{"formula": "ZrSc₂Pt₃Pd₃In₃", "sg": "Imm2", "case": "(100) in-plane biaxial strain of +2%", "xc": "PET-MAD-S 1.6 (machine-learned potential)", "remark": "without LO-TO splitting", "highest-frequency Γ mode without LO–TO splitting [cm-1]": 206}
{"formula": "NiAs-type PtSn", "sg": "P63/mmc", "xc": "SOGGA", "remark": "without LO-TO splitting", "highest-frequency Γ mode without LO–TO splitting [cm-1]": 195}
{"formula": "Ge4SnSSe4", "sg": "R3m", "case": "+2.25% uniaxial strain along [1-100]", "xc": "PET-MAD-S 1.6 (machine-learned potential)", "remark": "without LO-TO splitting", "highest-frequency Γ mode without LO–TO splitting [cm-1]": 254}
{"formula": "Cl₃F", "sg": "Cmc2₁", "case": "external pressure of 4 GPa", "xc": "PBEsol+D3", "remark": "without LO-TO splitting", "highest-frequency Γ mode without LO–TO splitting [cm-1]": 470}
{"formula": "Mg3Cd2HgSe6", "sg": "P3m1", "xc": "PET-MAD-S 1.6 (machine-learned potential)", "remark": "without LO-TO splitting", "highest-frequency Γ mode without LO–TO splitting [cm-1]": 319}
{"formula": "Sc₈Zr₂ZnHg", "sg": "I4/mmm", "case": "under uniaxial strain of +2% in the [110] direction, other dimensions fixed", "xc": "GGA-PBEsol", "remark": "without LO-TO splitting", "highest-frequency Γ mode without LO–TO splitting [cm-1]": 223}
{"formula": "MgFePt₂", "sg": "P4/mmm", "case": "+1% (001) biaxial strain, out-of-plane dimension fixed", "xc": "GGA-PBEsol", "remark": "without LO-TO splitting", "highest-frequency Γ mode without LO–TO splitting [cm-1]": 295}
{"formula": "ScCoSi", "sg": "P4/nmm", "xc": "GGA-PBEsol", "remark": "without LO-TO splitting", "highest-frequency Γ mode without LO–TO splitting [cm-1]": 396}
{"formula": "Cs₄Sn₃PbSb₄", "sg": "P3m1", "xc": "GGA-PBEsol", "remark": "without LO-TO splitting", "highest-frequency Γ mode without LO–TO splitting [cm-1]": 158}
{"formula": "α-CdSO₄", "case": "external pressure of 2 GPa", "xc": "r²SCAN", "remark": "without LO-TO splitting", "highest-frequency Γ mode without LO–TO splitting [cm-1]": 1120}
{"formula": "B₆NP₅", "sg": "P3m1", "xc": "GGA-PBEsol", "remark": "without LO-TO splitting", "highest-frequency Γ mode without LO–TO splitting [cm-1]": 974}
{"formula": "CdTl₂Cl₂", "sg": "I4/mmm", "xc": "PET-MAD-S 1.6 (machine-learned potential)", "remark": "without LO-TO splitting", "highest-frequency Γ mode without LO–TO splitting [cm-1]": 141}
{"formula": "Fr₂MoAgCl₆", "sg": "Fm3̄m", "case": "in the Fr₂MoAgBr₆ lattice", "xc": "r²SCAN", "remark": "without LO-TO splitting", "highest-frequency Γ mode without LO–TO splitting [cm-1]": 258}
{"formula": "zinc-blende CuO", "case": "-2.4% [110] uniaxial strain", "xc": "r²SCAN", "remark": "without LO-TO splitting", "highest-frequency Γ mode without LO–TO splitting [cm-1]": 327, "experiment": "unstrained CuO (monoclinic tenorite, C2/c): highest zone-centre phonon 633.5 cm⁻¹ (powder, in situ Raman)"}
{"formula": "Na3AgTe", "sg": "P63/m", "xc": "GGA-PBEsol", "remark": "without LO-TO splitting", "highest-frequency Γ mode without LO–TO splitting [cm-1]": 265}
{"formula": "YAgTe₂", "sg": "P3̄m1", "xc": "r2SCAN+D3(BJ)-ATM", "remark": "without LO-TO splitting", "highest-frequency Γ mode without LO–TO splitting [cm-1]": 182}